Hf2ZrTi3N6 [C2/m], -1.6% uniaxial strain along [100] / r2SCAN meta-GGA / a-axis lattice constant 5.325 Å / length of lattice vector b 9.404 Å / lattice constant c 5.381 Å / theoretical density 8.837 g/cm3 / mean nearest-neighbour (NN) spacing 2.163 Å / minimum distance from Hf to its nearest neighbors 2.213 Å
cubic pyrochlore calcium pyrotantalate, P = 7.5 GPa / r2SCAN meta-GGA / a-axis lattice constant 10.29 Å / theoretical density 6.764 g/cm3 / mean nearest-neighbour (NN) spacing 2.030 Å / minimum distance from Ca to its nearest neighbors 2.227 Å / maximum distance from Ca to its first-shell neighbors 2.227 Å / volume change -4.156 %; vs experiment: Ca2Ta2O7 (pyrochlore, Fd-3m) at ambient pressure: a = 10.42 Å
tetragonal germanium(IV) sulfide [P4_2/nmc] / r2SCAN+D3(BJ) / a-axis lattice constant 3.472 Å / lattice constant c 10.99 Å / theoretical density 3.429 g/cm3 / mean nearest-neighbour (NN) spacing 2.233 Å / minimum distance from S to its nearest neighbors 2.233 Å / maximum distance from S to its first-shell neighbors 2.233 Å; vs experiment: a = 3.469, c = 10.975 Å (powder, Rietveld refinement); GeS2 (phase not stated): density 3.09 g/cm³
fergusonite lanthanum niobate, -1.2% equibiaxial strain in (001) / r2SCAN meta-GGA / a-axis lattice constant 7.324 Å / length of lattice vector b 11.43 Å / lattice constant c 5.209 Å / theoretical density 5.922 g/cm3 / mean nearest-neighbour (NN) spacing 1.974 Å / minimum distance from Nb to its nearest neighbors 1.851 Å; vs experiment: LaNbO4 (C2/c): a = 7.358, b = 11.538, c = 5.213 Å (single crystal, single-crystal X-ray diffraction, on the paper's own axes); unstrained LaNbO4 (monoclinic, C2/c): density 5.906 g/cm³ (powder, X-ray density, XRD unit cell)
rhombohedral La6IrO12 (lanthanum iridium oxide) [R-3], +2.4% [0001] uniaxial strain / HSE06 hybrid DFT / a-axis lattice constant 10.21 Å / lattice constant c 10.14 Å / theoretical density 6.624 g/cm3 / mean nearest-neighbour (NN) spacing 2.186 Å / minimum distance from La to its nearest neighbors 2.325 Å / maximum distance from La to its first-shell neighbors 2.741 Å
rhombohedral Hg2Zn3Se4Te [R3m], +1% equibiaxial strain in (0001) / r2SCAN meta-GGA / a-axis lattice constant 4.251 Å / lattice constant c 51.55 Å / theoretical density 6.428 g/cm3 / mean nearest-neighbour (NN) spacing 2.547 Å / minimum distance from Hg to its nearest neighbors 2.648 Å / maximum distance from Hg to its first-shell neighbors 2.663 Å
monoclinic WMo2SSe5 [Cm] / r2SCAN+rVV10 / a-axis lattice constant 17.06 Å / length of lattice vector b 3.283 Å / lattice constant c 6.783 Å / theoretical density 7.306 g/cm3 / mean nearest-neighbour (NN) spacing 2.487 Å / lattice parameter β (conventional cell) 106.1 deg
trigonal Na2CdSTe [P3m1] / HSE06 hybrid DFT / a-axis lattice constant 4.601 Å / lattice constant c 7.248 Å / theoretical density 3.975 g/cm3 / mean nearest-neighbour (NN) spacing 2.740 Å / minimum distance from S to its nearest neighbors 2.540 Å / maximum distance from S to its first-shell neighbors 3.028 Å